compound & space group & system & functional & remark & result & measured \\
\hline
Hg4STe3 & P3m1, No. 156 & - & r²SCAN+D3(BJ) & - & V/N 32.5 A^3/atom & - \\
AuLuGe & P63mc, No. 186 & +2% uniaxial strain along [1-100] & PET-OMAD-S (machine-learned potential) & - & V/N 19.6 A^3/atom & unstrained AuLuGe (P63mc): volume 19.68 Å³/atom (diffraction) \\
orthorhombic CuSrO2 & - & -3% biaxial strain in the (010) plane & DFT (LDA) & doubtful: a missing or small moment may come from starting with too little spin, or none & density of electronic states g(E) within roughly 0.2 eV on either side of the Fermi level 0.177 states/eV per atom & - \\
Pb2SeS3 & Fmm2, No. 42 & - & TPSS & doubtful: the cell and its end members may not have kept one structure & PbSe2–PbS2 mixing energy (I4/mcm endmembers as reference) 11.43 meV per atom & - \\
Ge5Sn & P3m1, No. 156 & - & DFT (r2SCAN) & - & V/N 24.9 A^3/atom & - \\
RuPd2NiGe2 & P-4m2 & +1% uniaxial strain along [001] & DFT (PBEsol) & - & V/N 14.1 A^3/atom & - \\
In2Ga2AlAs5 & Imm2 & - & DFT (PBEsol) & doubtful: the gap is so narrow that the bands may be inverted & CBM effective mass 0.02 m0 & - \\
GaCdAsSe & R3m, No. 160 & - & DFT (PBEsol) & - & single-crystal elastic constant C44 23.13 GPa; Poisson's ratio (Hill) 0.302; polycrystalline P-wave velocity 4.133 km s⁻¹; isotropic aggregate V_S 2.201 km s⁻¹; θ_D from the mean sound velocity 249.8 K & - \\
V2MnRu3 & P4/mmm & - & MGGAC & not the ground state & density of electronic states g(E) within roughly 0.4 eV on either side of the Fermi level 0.659 states/eV per atom; spin polarization P close to the Fermi level 30.25 %; maximum spin magnetic moment on a single atom 3.820 μ_B & - \\
Al4Ag2MoNb & P-4m2, No. 115 & - & r²SCAN+SOC & - & theoretical energy gap 0.00 eV & - \\
CaPdRuSi2 & F222 & - & PET-OMat-S (machine-learned potential) & - & highest zone-center phonon frequency of the computed cell 395.7 1/cm & - \\
AgRbSe & P4/nmm, No. 129 & - & DFT (r2SCAN) & - & V/N 28.3 A^3/atom & - \\
Ga2Ir2Gd & I4/mmm, No. 139 & - & OFR2 & - & net magnetization 1.42 μ_B/atom & - \\
Y2RuPtZn & Imm2 & - & DFT (PBEsol) & - & lowest optical-branch frequency at the BZ center (negative for an imaginary mode) 106.4 1/cm & - \\
wurtzite ZnO & P63mc & -1.5% biaxial strain in the (10-10) plane & r²SCAN+D4 & - & strain energy E_s 3.025 meV per atom; half-trace of the in-plane stress tensor (compression negative) -2.728 GPa & - \\
MgAgRbCl4 & I4mm, No. 107 & on the lattice of RbKMgCl4 & DFT (r2SCAN) & - & avg. NN distance r_NN 2.552 Å; ⟨d_NN⟩ (Ag site, 9-fold coordination) 3.416 Å & - \\
GeSnO3 & R-3, No. 148 & - & PET-OMat-S (machine-learned potential) & - & V/N 16.1 A^3/atom & - \\
Hf3ZrMo6Cr2 & R3m & - & revTPSS & doubtful: it includes the strain energy of another functional's geometry & enthalpy of formation -0.10 eV atom⁻¹ & - \\
Al2InP2As & I-4m2, No. 119 & -4.5% biaxial strain in the (110) plane & DFT (PBEsol) & - & V/N 21.7 A^3/atom & - \\
AlInSb2 & R3m, No. 160 & +1.6% uniaxial strain along [11-20] & DFT (LDA) & - & strain energy E_s 1.753 meV per atom; axial stress under uniaxial loading (tensile positive) 1.115 GPa & - \\
AgCd5 & P-6m2, No. 187 & on the lattice of Au5Ag & DFT (PBEsol) & - & phonon-limited basal-plane resistivity at 300 K 4.224 uOhm cm; phonon-limited electrical resistivity ρ_c at 300 K 3.865 uOhm cm; electron-phonon interaction constant lambda 0.196; electronic MFP λ_e (T = 300 K) 30.72 nm & - \\
CuAu-ordered AlGaN2 & - & - & PBEsol+D3(BJ) & - & theoretical energy gap 2.88 eV & - \\
Pb2HgCl4 & C2/m, No. 12 & - & DFT (r2SCAN) & - & ε_∞ (isotropic average) 3.779; static refractive index n(0) averaged over directions 1.944 & - \\
GeSi5C2 & Amm2, No. 38 & at 4.5 GPa & DFT (r2SCAN) & - & a-axis length 3.400 Å; unit-cell parameter b 6.902 Å; cell length c 9.974 Å; density 3.364 g/cm³; avg. NN distance r_NN 2.051 Å; minimum first-shell coordination distance d_min of Si 1.967 Å & - \\
GaAsO3 & R3m, No. 160 & - & TM & doubtful: the cell isn't fully relaxed & orientationally averaged effective hole mass (harmonic average) 1.592 m0 & - \\
Fr2AsIBr4 & I4mm & - & MS0 & - & V/N 44.2 A^3/atom & - \\
Pd2SO & Fmmm, No. 69 & - & PBEsol+DMFT & - & maximum dynamically screened moment of a d shell in the paramagnetic state 0.035 μ_B; maximum short-time (τ = 0) d-shell moment 0.883 μ_B & - \\
MnRuAuAl & F-43m & - & mBEEF & - & enthalpy of formation -0.46 eV atom⁻¹ & - \\
NbAlC & P4/nmm & - & DFT (PBEsol) & - & density of electronic states g(E) within roughly 0.2 eV on either side of the Fermi level 0.438 states/eV per atom; Drude plasma energy ħω_p averaged over directions 5.822 eV; in-plane Drude plasma frequency 6.384 eV; c-axis unscreened plasma energy 4.494 eV; ⟨ρλ⟩ (orientational average) 10.04 10⁻¹⁶ Ω m²; bulk resistivity × MFP, basal plane 8.516 10⁻¹⁶ Ω m² & - \\
FeBaSeO6 & P312, No. 149 & on the lattice of BaFeTeO6 & hybrid DFT (HSE06) & doubtful & maximum spin magnetic moment on a single atom 2.148 μ_B & - \\
VP4 & C2/c, No. 15 & -1.6% biaxial strain in the (100) plane & PET-OMat-S (machine-learned potential) & - & V/N 15.4 A^3/atom & - \\
Ga3RuFe2 & P4/mmm, No. 123 & - & hybrid DFT (HSE06) & doubtful: it relaxed to a cell whose proportions differ from the given one's by over 8% & theoretical energy gap 0.00 eV & - \\